Computed values

At the DFT-PBE level, tantalum diboride (Cmmm, #65) shows a volume of 9 Å³ per atom. In the lab, TaB2 (P6/mmm) shows a volume of 8.98 Å³/atom (diffraction). According to optB86b-vdW, AlB2-type vanadium diboride has a computed band gap of 0.0 eV. As measured, it has a band gap of 0 eV (a metal, no gap). At the DFT (LDA) level, an isolated sheet of ordered GaTe0.5Se0.5 (R3m, #160) (1 layer) shows a computed band gap of 1.2 eV. Measurements on GaTe0.5Se0.5 (alloy, monoclinic, C2/m) find a band gap of 1.8 eV (nanostructure, photoluminescence). At the DFT-PBEsol level, TiGeSi (F222, #22) shows a volume of 15 Å³ per atom. According to MS2, YRe2SiC (Cmcm) has a computed band gap of 0.0 eV. According to DFT-PBE, the Cl(Se) defect (next to 1 Hf and 2 Ta) in a sheet of TaHfSe4 (under -3% of biaxial strain in its plane, 4.17% Cl) has a work function of 5.0 eV. According to DFT-r2SCAN, an ordered PbS0.5Se0.5(1 0 0) slab (P4/nmm, #129) (6.4 Å film) has an ionization energy of 4.5 eV. At the r2SCAN+rVV10 level, an isolated sheet of bismuth telluride (R-3m, #166) (3 layers) shows a hole mass (harmonic mean over directions) of 0.446 m_e. According to LDA+U, an ordered SrZr0.5Ti0.5O3(1 0 0) slab (I4/m, #87) (11.2 Å film) has an electron affinity of 2.9 eV. According to PBE+D3(BJ), an isolated sheet of antimony selenide (Pnma, #62) (1 layer) has a computed band gap of 0.8 eV. When bulk Sb2Se3 (Pnma) is measured, the band gap is 1.15 eV. At the SevenNet-0 (machine-learned potential) level, an Ir2Co(0 0 1) slab (C2/c, #15) (4.3 Å film) shows a surface energy of 1.5 J/m². According to DFT-PBE, the (010) surface of CuSe2 (Pnnm) (6.1 Å film) has a work function of 5.1 eV.